Computed values

According to PBEsol, YWN3 [#6] (-1.2% biaxial strain parallel to (001)) has a cell volume per atom of 14.7 Å^3/atom.
According to optPBE-vdW, LiPS [#11] has a cell volume per atom of 19.2 Å^3/atom.
According to mBEEF, SrHfN2 [#129] has a cell volume per atom of 16.5 Å^3/atom.
According to r2SCAN, CaMo2O5 [#11] has a cell volume per atom of 12.9 Å^3/atom.
At the revTPSS level, Zr2N2Te [#194] (under an applied pressure of 5 GPa) shows a cell volume per atom of 16.1 Å^3/atom.
At the HSE06 level, SrBeSbH [#156] (under uniaxial strain of -1.5% in the [0001] direction) shows a cell volume per atom of 18.8 Å^3/atom.
At the SCAN+rVV10 level, Ni3In2Bi [P6/mmm] shows a cell volume per atom of 17.3 Å^3/atom.
At the PET-MAD-S 1.6 (machine-learned potential) level, Ga2S3 [#44] (-0.5% biaxial strain parallel to (001)) shows a cell volume per atom of 21.8 Å^3/atom. In the lab, unstrained Ga2S3 (Cc) shows a volume of 21.34 Å³/atom (294 K, diffraction).
According to PBEsol, BaNbP2O8 [#12] (under uniaxial strain of +2.25% in the [100] direction) has a cell volume per atom of 14.7 Å^3/atom.
According to GAM, Co9CuPd2 [#71] has a cell volume per atom of 12.2 Å^3/atom.
At the r2SCAN+D3(BJ)-ATM level, Zr3TaC2N2 [#166] (-1.5% biaxial strain parallel to (0001)) shows a cell volume per atom of 11.7 Å^3/atom.
According to rVV10, BiSb3Se6 [#8] has a cell volume per atom of 29.3 Å^3/atom.
At the r2SCAN level, Li2GeSe3 [#44] shows a cell volume per atom of 23.6 Å^3/atom.
According to r2SCAN+D3(BJ), BaCaMo4O8 [Amm2] has a cell volume per atom of 11.8 Å^3/atom.
At the PBEsol level, cubic CsHgCl3 (remark: doubtful) shows a cell volume per atom of 29.4 Å^3/atom. As measured, it has a volume of 32.20 Å³/atom (diffraction).
According to vdW-DF-cx, In2Te [#63] (-1% biaxial strain parallel to (100)) has a cell volume per atom of 30.3 Å^3/atom.